Calculations on orthorhombic V<sub>2</sub>O<sub>5</sub> (#59) (+0.75% [010]/[100] shear strain) with r2SCAN+D3(BJ)-ATM (remark: without LO-TO splitting) yield a highest Γ-point phonon frequency of 1048 1/cm. In the lab, unstrained V2O5 (Pmmn) shows a highest zone-centre phonon of 992 cm⁻¹ (Raman spectroscopy).